{"formula": "Pb2TmSbO6", "sg": "C2/c", "xc": "the study of doping limits (r2SCAN, against HSE06's band edges)", "n-type doping limit below the conduction-band bottom [eV]": 1.22, "p-type doping limit above the valence-band top [eV]": 0.90}
{"formula": "Tl2Ag2GeTe4", "sg": "Ibam", "xc": "DFT-HSE06", "theoretical least direct gap [eV]": 0.80, "theoretical band gap with spin-orbit coupling [eV]": 0.18}
{"formula": "Ag16Zn8Si7O28(AsO4)", "sg": "P1", "xc": "DFT-r2SCAN", "formation energy [eV per atom]": -1.52}
{"formula": "TiSn2O4", "sg": "P42/mbc", "xc": "DFT-HSE06", "theoretical least direct gap [eV]": 1.96, "expt.": "band gap = 1.5 eV (powder, surface photovoltage spectroscopy)"}
{"formula": "Y3AlSe6", "sg": "Cmc2_1", "xc": "DFT-HSE06", "theoretical band gap [eV]": 2.66}
{"formula": "(110) Ni2N surface", "sg": "P4/mmm", "case": "slab: large", "xc": "RPBE", "adsorption energy of F by RPBE [eV]": 0.438}
{"formula": "Li6V2O7", "sg": "C2/c", "xc": "r2SCAN+rVV10", "density [g/cm³]": 3.29, "energy above competing phases [meV/atom]": 35, "cohesive energy [eV/atom]": 5.08}
{"formula": "(104) Co4Ga3Ge surface", "sg": "P4/mmm", "xc": "DFT-r2SCAN", "work function [eV]": 4.63}
{"formula": "ScSi3", "sg": "Cmcm", "xc": "DFT-PBEsol", "shear modulus [GPa]": 70, "Young's modulus [GPa]": 170}
{"formula": "(31-2) Ag3AuCd surface", "sg": "Cm", "xc": "DFT-r2SCAN", "surface energy [J/m²]": 0.87}
{"formula": "Ba3SO6", "sg": "Fm-3m", "xc": "DFT-r2SCAN", "mean surface energy of the equilibrium shape [J/m²]": 0.36, "share of the equilibrium shape on its main form of face [%]": 78, "flatness of the equilibrium shape": 1, "elongation of the equilibrium shape": 1, "sphericity of the equilibrium shape": 0.91, "formation energy of a 5 nm particle [eV per atom]": -2.234}
{"formula": "ZnBeSi2N4", "sg": "Pc", "xc": "DFT-HSE06", "magnetic moment [μB per atom]": 0.00}